Calculated properties

formula  space group  case  method  remark  result  lab value
ordered W0.25Mo0.75N  P-3m1, trigonal  -  PET-OMAD-S (machine-learned potential)  -  atomic volume 9.9 Å^3/atom  -
ReW  Pm-3m, cubic  -  DFT-PBEsol  -  electronic density of states near the Fermi level (within about 0.2 eV) 0.853 states/eV per atom; average Fermi velocity 6.385 10⁵ m/s; intraband plasma frequency ω_p (isotropic average) 8.644 eV; orientation-averaged ρλ product 4.854 10⁻¹⁶ Ω m²  -
monoclinic InSe  C2/m, monoclinic  +3.6% biaxial strain parallel to (001)  PET-MAD-S 1.6+D3(BJ) (machine-learned potential)  -  E_strained − E_unstrained 13.14 meV/atom; mean in-plane stress σ_∥ (positive = tensile) 2.260 GPa  -
Pb2ZrTiO6  P4/mmm  -  DFT-r2SCAN  -  atomic volume 13.4 Å^3/atom  -
Zn4SSeTe2  P3m1  -  Stillinger-Weber (force field)  -  wavenumber of the lowest-lying optical phonon at the Brillouin zone centre (negative if imaginary) 27.26 cm^-1  -
moschelite (HgI)  I4/mmm  at 2 GPa  GW (G0W0 from PBE)  -  theoretical energy band gap 1.74 eV  HgI (I4/mmm): band gap 2.37 eV (at 300 K, by optical absorption, on a single crystal)
GaSc2N3  P-3m1, trigonal  -  LAK  -  theoretical energy band gap 1.43 eV  -
ordered Sn0.5Ge0.25Si0.25O2  P2/m, monoclinic  -  r2SCAN+D3(BJ)  -  reciprocal of the direction-averaged inverse hole effective mass 1.401 m₀; arithmetic mean of the Voigt and Reuss shear moduli 129.0 GPa; E_Hill 329.9 GPa; Poisson's ratio (Hill) 0.279; isotropic aggregate V_P 8.150 km/s  -
HfSrSe3  Pm-3m, cubic  -  LAK  -  E_form -1.56 eV/atom  -
MgMnOTe  Pm  -  DFT-PBEsol  doubtful: it includes the strain energy of another functional's geometry  E_form -0.97 eV/atom  -
ZnPbSeTe  Fmmm, orthorhombic  at 2 GPa  DFT-PBE  -  theoretical energy band gap 0.00 eV  -
ScGaN2  R-3m  -0.5% biaxial strain in the (10-10) plane  DFT-r2SCAN  -  atomic volume 10.4 Å^3/atom  -
delta-WN  P-6m2  +3% biaxial strain in the (0001) plane  DFT-PBE  -  atomic volume 10.8 Å^3/atom  unstrained WN (P-6m2): volume 10.23 Å³/atom (diffraction)
W3SnO8  R-3, rhombohedral  -  TPSS  doubtful: it includes the strain energy of another functional's geometry  E_form -1.64 eV/atom  -
AuPtEu2  Fm-3m, cubic  +2.4% biaxial strain parallel to (001)  DFT-PBE  -  average Fermi velocity 2.462 10⁵ m/s; highest spin moment of any atom 6.715 μ_B  -
AgSbTi2O6  R3, rhombohedral  -1.5% biaxial strain parallel to (0001)  DFT-PBE  -  atomic volume 13.5 Å^3/atom  -
Hf4C3N  R-3m  +0.5% biaxial strain in the (0001) plane  DFT-PBE  -  theoretical energy band gap 0.00 eV  -
wurtzite GaAs  -  -2.4% biaxial strain parallel to (0001)  PBEsol0  -  theoretical energy band gap 1.83 eV  unstrained GaAs (zincblende, F-43m): band gap 1.4 eV
rutile SnO2  P42/mnm  -  DFT-PBE  -  atomic volume 13.0 Å^3/atom  volume 11.92 Å³/atom (diffraction)
NbPb2ScO6  Pmm2, orthorhombic  -3% biaxial strain parallel to (010)  B3LYP  -  theoretical direct gap E_g,dir 3.970 eV  unstrained NbPb2ScO6 (alloy, Pm-3m): band gap 3.2 eV (optical absorption edge)
In3BP3Sb  P3m1  -  DFT-PBEsol  -  atomic volume 23.7 Å^3/atom  -
Sn2HfGeO8  Cmm2, orthorhombic  -  SevenNet-0 (machine-learned potential)  -  E_form -2.12 eV/atom  -
TiLiO2  P4/mmm, tetragonal  -  DFT-PBEsol  -  θ_D from the mean sound velocity 908.8 K  -
ordered ZrS0.25Se1.5Te0.25  P3m1, trigonal  -  PBE+D3(BJ)  -  E_form -1.32 eV/atom  -
V2Ti3N5  R-3m, rhombohedral  at 15 GPa  DFT-r2SCAN  doubtful  electronic density of states near the Fermi level (within about 0.2 eV) 0.457 states/eV per atom  -
Ge3P4  I-43d, cubic  -  SevenNet-l3i5 (machine-learned potential)  -  atomic volume 19.7 Å^3/atom  -
ScGe2SbTe5  P3m1, trigonal  -1.5% biaxial strain parallel to (0001)  DFT-PBE  -  reciprocal of the direction-averaged inverse hole effective mass 0.133 m₀  -
rutile FeF2  P42/mnm  -  LDA+U  -  theoretical direct gap E_g,dir 2.451 eV  -
ordered In0.125Ga0.625Al0.25S  P3m1, trigonal  -  PET-OMAD-S+D3(BJ) (machine-learned potential)  -  E_form -0.75 eV/atom  -
ordered In0.6Ga0.4P0.6As0.4  R3m, rhombohedral  -  DFT-PBEsol  -  atomic volume 24.3 Å^3/atom  -
Mo2WAl  P2/m, monoclinic  -0.8% biaxial strain parallel to (100)  PET-OMat-S (machine-learned potential)  -  atomic volume 15.5 Å^3/atom  -
ordered Ge0.5Si0.5O2  C2, monoclinic  biaxially strained by +3% in the (010) plane, cell otherwise fixed  DFT-HSE06  -  theoretical energy band gap 5.39 eV  -